[SCAN+rVV10] LuCuNiGe₂ in #119: mean atomic volume = 15.3 Å^3/atom
[PET-OMat-S (machine-learned potential)] NbCu₂ in #71 (remark: doubtful: it relaxed to a cell whose proportions differ from the given one's by over 8%): mean atomic volume = 14.0 Å^3/atom
[AM05] In3BiTe2 in I4/mmm: mean atomic volume = 29.6 Å^3/atom
[PET-MAD-S 1.6+D3(BJ) (machine-learned potential)] ZnSe in #186, -2.4% [112̄0] uniaxial strain: mean atomic volume = 22.1 Å^3/atom [experiment: unstrained ZnSe (F-43m): volume 22.55 Å³/atom (diffraction)]
[DFT-PBEsol] NaCl-type HgSe, NaCl-type starting structure: mean atomic volume = 22.7 Å^3/atom [experiment: HgSe (F-43m): volume 28.15 Å³/atom (diffraction)]
[optB88-vdW] L21 TiRu₂Si, -0.5% [110] uniaxial strain: mean atomic volume = 13.6 Å^3/atom
[DFT-PBEsol] Zr₃TiPt₄Pd₈ in #139: mean atomic volume = 15.4 Å^3/atom
[DFT-r2SCAN] CaK₂I₄ in #12: mean atomic volume = 42.5 Å^3/atom
[PET-OMat-S (machine-learned potential)] TiZr₁₅ in #221: mean atomic volume = 22.5 Å^3/atom
[rVV10] C₁₀H₆Cl₂N₂S₂ in #2, P = 2 GPa: mean atomic volume = 11.1 Å^3/atom [experiment: C10H6Cl2N2S2 (P-1) at ambient pressure: volume 12.72 Å³/atom (153 K, diffraction)]
[DFT-r2SCAN] Ga₃B₃As₄Sb₂ in #156: mean atomic volume = 19.9 Å^3/atom
[PET-MAD-S 1.6 (machine-learned potential)] Cs4Se2TeS3 in Cc, P1 order with 62% unlike pairs: mean atomic volume = 38.2 Å^3/atom
[SevenNet-0 (machine-learned potential)] Sc3Cu4 in I4/mmm: mean atomic volume = 16.5 Å^3/atom
[DFT-r2SCAN] PdGaSn in #160: mean atomic volume = 19.1 Å^3/atom
[rev-vdW-DF2] SnTiSe₃Te in #8: mean atomic volume = 25.9 Å^3/atom
[DFT-r2SCAN] BiNbO4 in Cmc21, +1% uniaxial strain along [010]: mean atomic volume = 14.0 Å^3/atom [experiment: unstrained BiNbO4 (P-1): volume 13.55 Å³/atom (diffraction)]
[DFT-r2SCAN] TiSb3P in Pm, +2% uniaxial strain along [010]: mean atomic volume = 24.3 Å^3/atom
[DFT-r2SCAN] In₃GaBSb₅ in #160, -2% [0001] uniaxial strain: mean atomic volume = 30.3 Å^3/atom
[rev-vdW-DF2] HgGaCl₄ in #2: mean atomic volume = 26.9 Å^3/atom
[rVV10] C₂₀H₁₄N₂ in #2 (remark: doubtful: the cell isn't fully relaxed): mean atomic volume = 8.9 Å^3/atom [experiment: volume 9.28 Å³/atom (296 K, diffraction)]
[DFT-r2SCAN] pyrite PtN₂, (001) biaxial strain, ε = +1.6%: mean atomic volume = 9.6 Å^3/atom
[HSEsol] Sc₂Rh₄ZnGe in #166: mean atomic volume = 14.3 Å^3/atom
[DFT-PBEsol] Hg₃Sn₂Se₅ in #139: mean atomic volume = 24.1 Å^3/atom
[vdW-DF-C09] Ta₂Nb₃Au in #65: mean atomic volume = 17.5 Å^3/atom